Compound  Space group  System  Method  Remark  Result  experimental value
ordered Ge1.5Si1.5N4  #146  -0.8% equibiaxial strain in (10-10)  PET-OMat-S (machine-learned potential)  -  average volume per atom 10.6 Å^3/atom  -
ordered Na0.75Li0.25S  #187  -  HSE06@PBE  -  calculated electronic band gap 2.22 eV  -
MgSr2BaGe2O8  #164  -4.5% equibiaxial strain in (0001)  PBE+D3(BJ)  -  effective mass of electrons 0.39 m₀  -
AuLiI4  #14  -  PET-OMAD-S+D3(BJ) (machine-learned potential)  -  average volume per atom 29.2 Å^3/atom  volume = 33.09 Å³/atom (diffraction)
B2 TlCa  -  shear strain of +2.25% between the [001] and [110] directions  DFT (PBE)  -  wavenumber of the lowest-lying optical phonon at the Brillouin zone centre (negative if imaginary) 117.4 cm^-1  -
PtS2  #164  +1% [1-100] uniaxial strain  PBE+D3(BJ)  -  calculated electronic band gap 0.00 eV  unstrained PtS2 (P-3m1): band gap = 0.95 eV (layer-type structure)
Mg2In2O5  P63/mmc  -  PBE0@PBE  -  calculated E_g^dir 3.872 eV  -
FeB-type MnB  -  -  DFT (PBEsol)  -  E_form -0.52 eV atom⁻¹  formation enthalpy = -75.3 kJ/mol, or -0.39 eV/atom (orthorhombic, 298.15 K)
VOCl  -  2D slab  DFT (LDA)  -  density of states N(E) averaged over approximately E_F ± 0.2 eV 0.882 states/eV per atom; spin polarisation in the vicinity of the Fermi level 97.27 %; largest atomic spin magnetic moment 1.459 μB  -
15R-ZnS  -  initial space group R3m, form 2  DFT (PBE)  -  E − E(R3m, form 1) 0.20 meV per atom  -
Co2Cu3Al5  P4/mmm  -  DFT (PBE)  doubtful: the k-mesh, or the interpolation on it, may be too coarse  density of states N(E) averaged over approximately E_F ± 0.2 eV 0.339 states/eV per atom; spin polarisation in the vicinity of the Fermi level 14.66 %  -
2H delafossite InAgO2  -  -2% equibiaxial strain in (0001)  DFT (PBE)  -  lattice constant a 3.273 Å; cell length c 12.86 Å; ρ_calc 7.090 g/cc; average nearest-neighbor distance ⟨d_NN⟩ 2.124 Å; distance from oxygen to the closest atom in its first coordination shell 2.100 Å; longest O–neighbour distance in the first coordination sphere 2.194 Å  -